Computed values

## HfO$_8$Sn$_3$ (Pmmm), neutral Sn monovacancy (site 3 of 3), cell size N$_{atoms}$ = 24
GGA-PBE results
net spin moment of the cell: 3.977 μB
largest spin moment on one atom: 0.510 μB

## TiHfNbC3 (P3m1), neutral C interstitial, 24-atom cell
GGA-PBEsol results
density of states within about 0.4 eV of the Fermi level: 0.281 states/eV per atom

## CdNa$_2$Sb$_2$Sr (Pmc2$_1$)
SevenNet-l3i5 (machine-learned potential) results
shear modulus (Hill average): 8.80 GPa
Young's modulus (Hill average): 23.77 GPa
Poisson's ratio (Hill average): 0.350
longitudinal speed of sound in a polycrystal: 2.912 km/s
transverse speed of sound in a polycrystal: 1.397 km/s
elastic Debye temperature: 150.4 K

## V2CoNiSi2 (P-4m2)
RPBE results
remark: doubtful
density of states within about 0.4 eV of the Fermi level: 0.717 states/eV per atom
spin polarisation near the Fermi level: 44.40 %

## (11$\bar{2}$0)-oriented As$_3$Mg$_2$Sn$_2$ surface (R3m), thickness t = 8.1 Å
GGA-PBEsol results
ionization energy: 4.48 eV

## AsGeSe (Pnna), 2D form, 1L nanosheet
HSE06 results
ionization energy: 6.24 eV

## C$_8$GeSi$_6$Sn (Cm)
PBE+rVV10L results
remark: doubtful: it includes the strain energy of another functional's geometry
formation energy: 0.01 eV/atom

## ordered SnS$_{1.5}$Se$_{0.5}$ (Cm), 2D form, 2L
r2SCAN+D3(BJ) results
mean distance to the nearest neighbour: 2.592 Å
height between the outermost atoms: 9.132 Å
mean spacing of the layers: 6.056 Å

## (111)-oriented fluorite-type AuGa$_2$ surface, thickness t = 10.7 Å
GGA-PBE results
surface energy: 0.61 J/m2

## As$_2$S$_2$Se (I4$_1$md)
rev-vdW-DF2 results
hole mass (harmonic mean over directions): 0.689 m_e

## (010)-oriented AuLa$_2$Pt surface (Amm2), thickness t = 5.9 Å
optB88-vdW results
calculated band gap: 0.00 eV

## HfTa2C3 (Immm), (001) surface, 9.6 Å film
GGA-PBEsol results
remark: doubtful: it includes the strain energy of another functional's geometry
surface energy: 3.99 J/m2

## Li$_2$NbO$_6$Ta (R3)
LDA results
remark: doubtful: it includes the strain energy of another functional's geometry
energy of mixing from LiNbO3 and LiTaO3 in the R3c structure: 1.463 meV/atom

## (11$\bar{2}$0)-oriented Pb$_5$S$_3$SeTe surface (R3m), thickness t = 6.4 Å
GGA-PBE results
electron affinity: 3.89 eV

## rock-salt ZnO (Fm-3m), (110) surface, 7.7 Å film
BLYP results
calculated band gap: 0.00 eV
expt.: bulk ZnO (P63mc): band gap = 3.24 eV (powder, diffuse reflectance)

## β-gallium nitride, P-for-N substitution, on 1 of 16 sublattice sites
GGA-PBE results
remark: doubtful: it includes the strain energy of another functional's geometry
substitution energy: 1.60 eV

## CoCu$_2$Ni (Cm)
BLYP results
density of states within about 0.4 eV of the Fermi level: 0.998 states/eV per atom
spin polarisation near the Fermi level: -62.58 %
largest spin moment on one atom: 1.619 μB

## rock-salt SiC (Fm-3m), (001) surface, 12.2 Å film
r²SCAN results
remark: doubtful: it includes the strain energy of another functional's geometry
surface energy: 1.46 J/m2
expt.: SiC (phase not stated): mean surface energy = 2.8 J/m² (ceramic)

## tetragonal barium tungstate
GGA-PBEsol results
volume: 16.4 Å³/atom

## AlIn$_2$NSb$_2$ (P3m1), neutral In monovacancy (3-fold site), cell size N$_{atoms}$ = 24
GGA-PBEsol results
mean outward shift of the defect site's first shell of neighbours: 0.377 Å
largest shift of a host atom: 0.954 Å

## Sn2CdSeTe2 (P3m1), As substituting for Se, 1 in 4
r²SCAN results
lattice constant a: 4.342 Å
lattice constant c: 10.62 Å
mean distance from the doped site to its 6 nearest neighbours: 2.894 Å
change in volume per atom: -1.324 %

## 8H-ZnS (P63mc), Sb substituting for S (site 4 of 4), 1 in 24
GGA-PBEsol results
remark: doubtful: the moment doesn't fit the electron count, so bands are partly filled on this k-mesh
net spin moment of the cell: 0.751 μB
largest spin moment on one atom: 0.168 μB

## (0001)-oriented hcp silver surface, thickness t = 12.1 Å
WC results
density of states within about 0.2 eV of the Fermi level: 0.298 states/eV per atom

## C$_2$NbSi (P6$_3$mc)
r²SCAN results
density of states within about 0.4 eV of the Fermi level: 0.374 states/eV per atom

## (10$\bar{1}$0)-oriented Ga$_2$InP$_3$ surface (P6$_3$mc), thickness t = 10.2 Å
HSE06@PBE results
ionization energy: 5.46 eV

## (010)-oriented α-lithium metaborate surface, thickness t = 6.6 Å
GGA-PBEsol results
calculated band gap: 5.27 eV
expt.: bulk LiBO2 (P21/c): optical gap = 7.56 eV (vacuum-UV transmission cutoff)

## AsKMg (P4/nmm), Cu-for-Mg substitution, on 1 of 8 sublattice sites
GGA-PBE results
substitution energy: 1.85 eV

## SnSi3CGe3 (Cm)
GGA-PBE results
lattice constant a: 12.74 Å
lattice constant b: 3.789 Å
lattice constant c: 6.787 Å
density: 4.456 g/cm³
mean distance to the nearest neighbour: 2.219 Å
β of the conventional cell: 100.0 °

## (11$\bar{2}$0)-oriented Cd$_2$Pb$_3$SeTe$_4$ surface (R$\bar{3}$m), thickness t = 8.8 Å
GGA-PBEsol results
mean distance to the nearest neighbour: 2.851 Å
distance between the film's outermost nuclei: 7.487 Å
shortest distance between two atoms: 2.790 Å

## ordered WGe$_{0.25}$Si$_{1.75}$ (Amm2), neutral H interstitial, cell size N$_{atoms}$ = 36
rSCAN results
density of states within about 0.4 eV of the Fermi level: 0.131 states/eV per atom

## Ni2GeSi (Pmn21)
GGA-PBE results
density of states within about 0.2 eV of the Fermi level: 0.277 states/eV per atom
shear modulus (Hill average): 70.71 GPa
Young's modulus (Hill average): 183.0 GPa

## alpha-TiCl3 (R-3), sheet, 1 layer
LDA results
work function: 5.37 eV